{"compound": "D019 WCo3", "space_group": "P63/mmc", "system": "-1% biaxial strain in the (0001) plane", "method": "PBEsol+DMFT", "calculated band gap [eV]": 0.00}
{"compound": "orthorhombic InGaNBi", "space_group": "Pmn21", "system": "in the InGaNSb lattice", "method": "HSE06", "calculated band gap [eV]": 0.00}
{"compound": "cubic Ag3PS4", "space_group": "P-43m", "method": "HSE06", "calculated band gap [eV]": 1.15, "expt.": "Ag3PS4 (Pmn21): optical gap 2.43 eV (at room temperature, by diffuse reflectance)"}
{"compound": "tetragonal Zn2GeSiN4", "space_group": "I-42m", "system": "ε_[001] = -1%, uniaxial", "method": "optB86b-vdW", "calculated band gap [eV]": 1.76}
{"compound": "tetragonal ordered Mg0.5Zn0.5O", "space_group": "P-4m2", "system": "biaxially strained by -3% in the (001) plane", "method": "HSE06", "calculated band gap [eV]": 3.40, "expt.": "Mg0.5Zn0.5O (alloy): band gap 4.5 eV (film, metastable solid solution)"}
{"compound": "rhombohedral PdIn2", "space_group": "R-3m", "method": "r2SCAN", "calculated band gap [eV]": 0.00}
{"compound": "tetragonal CsLiZnSe2", "space_group": "I-4m2", "method": "HISS+SOC", "calculated band gap [eV]": 3.23}
{"compound": "rhombohedral ZnRhF6", "space_group": "R-3", "system": "biaxially strained by +1.6% in the (0001) plane", "method": "HSE06", "calculated band gap [eV]": 2.17}
{"compound": "rhombohedral ZrSe2", "space_group": "R-3m", "system": "biaxially strained by +1.5% in the (0001) plane", "method": "HSEsol", "calculated band gap [eV]": 1.06, "expt.": "unstrained ZrSe2 (1T, P-3m1): band gap 1.1 eV"}
{"compound": "monoclinic Mg2AgZn2Hg", "space_group": "C2/m", "system": "biaxially strained by +2.25% in the (001) plane", "method": "HISS", "calculated band gap [eV]": 0.00}
{"compound": "hexagonal Pd6Ge2Si", "space_group": "P-62m", "system": "in the Ni6Ge2Si lattice", "method": "HSE06", "calculated band gap [eV]": 0.00}
{"compound": "monoclinic RbAsS2", "space_group": "Cc", "system": "+2% biaxial strain in (010), no Poisson relaxation", "method": "HSE06", "calculated band gap [eV]": 2.83}
{"compound": "NaK2I3", "space_group": "I4/mmm", "method": "HSE06", "calculated band gap [eV]": 4.67}
{"compound": "Ba2BiNbO6", "space_group": "R-3", "system": "+2% biaxial strain in the (0001) plane", "method": "r2SCAN", "calculated band gap [eV]": 2.46, "expt.": "Ba2BiNbO6 (double perovskite, R-3): band gap 2.8 eV (film, 300 K, UV-vis-NIR absorption)"}
{"compound": "monoclinic Ba2BiTaO6", "system": "ε_[001] = +1%, uniaxial", "method": "BEEF-vdW", "calculated band gap [eV]": 2.60, "expt.": "Ba2BiTaO6 (R-3): band gap 3.2 eV (film, 40 nm, optical absorption)"}
{"compound": "monoclinic NaMgCuSe2", "space_group": "P2/c", "method": "PBEsol", "calculated band gap [eV]": 1.90}
{"compound": "monoclinic CaBiSe3", "space_group": "C2/m", "system": "in the BaBiSe3 lattice", "method": "TASK", "calculated band gap [eV]": 1.80}
{"compound": "orthorhombic Ca2MgBiAs", "space_group": "Cmc21", "method": "B1WC", "calculated band gap [eV]": 1.25}
{"compound": "rhombohedral Ga3AlP2As2", "space_group": "R3m", "system": "biaxially strained by +1% in the (11-20) plane", "method": "DD-r2SCANH", "calculated band gap [eV]": 2.00}
{"compound": "cubic LiScAuAl", "space_group": "F-43m", "method": "HSE06", "calculated band gap [eV]": 0.63}
{"compound": "HfNb2RuN4", "space_group": "P3m1", "method": "MS0", "calculated band gap [eV]": 0.00}
{"compound": "hexagonal NbNiCuAl", "space_group": "P-6m2", "method": "r2SCAN+SOC", "calculated band gap [eV]": 0.00}
{"compound": "tetragonal AlB3N4", "space_group": "P-4m2", "system": "ε_[110] = -1.5%, uniaxial", "method": "r2SCAN", "calculated band gap [eV]": 3.73}
{"compound": "trigonal Ba3P2O2Se6", "space_group": "P-3m1", "system": "biaxially strained by -0.75% in the (0001) plane", "method": "r2SCAN", "calculated band gap [eV]": 1.41}